- β-Mo2N: LAK elastic constant C33 410 GPa, elastic constant C44 38.1 GPa, elastic constant C66 159 GPa
- Cs2CuCl4 (Pnma): HSE06+D3 formation energy -1.7 eV per atom
- yellow-phase CsSnI3 (Pnma), on the r2SCAN+rVV10 structure: PBE0 computed least direct gap 3.40 eV
- BaSm2CuO5 (No. 62): HSE06+D3 lattice constant a 12.243 Å, lattice constant b 5.697 Å, lattice constant c 7.195 Å; vs lab value: a = 12.405, b = 5.744, c = 7.283 Å (diffraction, on the paper's own axes)
- AuSe (No. 12): vdW-DF3-opt2 lattice constant a 7.975 Å, lattice constant b 3.751 Å, lattice constant c 6.462 Å, cell angle β 108.14 degrees; vs lab value: a = 8.363 Å (powder X-ray diffraction, on the paper's own axes)
- alpha-Zr (No. 194): DFT-PBE bulk modulus 94 GPa; vs lab value: bulk modulus 94.9 GPa (298 K)
- chalcopyrite AgInS2 (I-42d): vdW-DF-cx computed least direct gap 0.30 eV; vs lab value: band gap 1.87 eV (300 K)
- rock-salt EuTe (Fm-3m): HSEsol computed least direct gap 1.60 eV
- KBO2 (No. 167): BEEF-vdW volume 15 Å³ per atom; vs lab value: volume 14.37 Å³/atom (diffraction)
- mullite-type Bi2Ga4O9: revPBE elastic constant C33 181 GPa, elastic constant C44 55.9 GPa, elastic constant C66 63.4 GPa
- Cd4P2I3 (No. 61): SCAN lattice constant a 12.654 Å, lattice constant b 13.002 Å, lattice constant c 12.757 Å; vs lab value: a = 12.654, b = 12.89, c = 12.725 Å (diffraction, on the paper's own axes)
- perovskite HoCoO3: r²SCAN+D3 formation energy -2.7 eV per atom
- TiCoSn (No. 216): AM05 magnetic moment 0.0 μB per atom; vs lab value: saturation moment per atom 0.119 μB (C1_b half-Heusler)
- L21 Cu2MnAl: revPBE+D3 magnetic moment 0.9 μB per atom; vs lab value: saturation moment per atom 1 μB (Heusler)
- InI (No. 63): r²SCAN+D4 lattice constant a 4.855 Å, lattice constant b 12.743 Å, lattice constant c 4.756 Å; vs lab value: a = 4.763, b = 12.781, c = 4.909 Å (diffraction, on the paper's own axes)
- ilmenite CoTiO3: PBE+U (remark: the highest of several in any direction) LO phonon at Γ 718 cm⁻¹
- zinc blende BeSe (No. 216): DFT-r2SCAN volume 17 Å³ per atom
- LiSrBO3 (No. 14): DFT-HSE06 lattice constant a 6.600 Å, lattice constant c 7.798 Å, cell angle β 123.79 degrees; vs lab value: a = 6.476, b = 6.684 Å (diffraction, on the paper's own axes)
- hcp Cd: LAK lattice constant a 3.043 Å, lattice constant c 6.282 Å; vs lab value: a = 2.979, c = 5.616 Å (hcp, polycrystal, 298 K, powder x-ray diffraction)
- xenotime YPO4: DFT-PBE volume 12 Å³ per atom; vs lab value: volume 11.90 Å³/atom (diffraction)
- rock salt CrN, on the r2SCAN structure: LC-ωPBE computed band gap 6.0 eV
- siderite (FeCO3): DFT-PBE static dielectric constant 13; vs lab value: static permittivity 7 (siderite, mineral, radio to microwave frequency)
- CsLu7S11 (Cmce): rVV10 formation energy -2.1 eV per atom
- orthorhombic perovskite SrPbO3: DFT (LDA) volume 14 Å³ per atom; vs lab value: volume 14.54 Å³/atom (diffraction)